Calculated properties

As measured, RuO2 (P42/mnm) has a volume of 10.45 Å³/atom (diffraction). When rutile ruthenium dioxide is calculated with GGA-PBEsol, the volume per atom is 10.3 Å3/atom.

When AlNi5Mn (space group P4/mmm) is calculated with r2SCAN meta-GGA (remark: not the ground state; doubtful), the volume per atom is 12.1 Å3/atom.